Computed values

| crystal | symmetry | method | remark | E_f [eV per atom] | observed |
|---|---|---|---|---|---|
| LiAlO2 | R3m | PBEsol | - | -2.70 | LiAlO2 (P41212): formation enthalpy -1190 kJ/mol (298 K, Kubaschewski's thermochemical tables) |
| SnGe7 | Pmm2 | PBE+rVV10L | doubtful: it includes the strain energy of another functional's geometry | 0.02 | - |
| SrPb3S2Se2 | R-3m | PBE | - | -0.91 | - |
| Ba2NbSnO6 | Pmm2 | PBE | - | -2.47 | - |
| AuSnTeSe | R3m | PBE+D3(BJ) | doubtful: it includes the strain energy of another functional's geometry | -0.17 | - |
| SnMgO2 | P4mm | vdW-DF-C09 | - | -1.97 | - |
| W4S5Se3 | P3m1 | optB88-vdW | doubtful: it includes the strain energy of another functional's geometry | -0.81 | - |
| PbCd3S4 | R3m | PBE | - | -0.55 | - |
| MnFe5Co | Cm | PBE | - | 0.03 | - |
| Sn4C3Ge | Amm2 | r²SCAN+rVV10 | doubtful: it includes the strain energy of another functional's geometry | 0.75 | - |
| Mg2Cd3STe4 | Cm | PBE | - | -0.67 | - |
| TaWTe4 | P-6m2 | MACE-MPA-0 (machine-learned potential) | doubtful: it includes the strain energy of another functional's geometry | -0.23 | - |
| FeB-type ZrSi | - | r²SCAN | - | -0.98 | formation enthalpy -35 kcal/mol (B27 orthorhombic) |
| Cd3Se2Te | Imm2 | PBE | - | -0.57 | - |
| Sr2HfTiO6 | C2/m | PBEsol | - | -3.39 | - |
| MgGeCSe | R3m | MACE-MPA-0 (machine-learned potential) | - | 0.27 | - |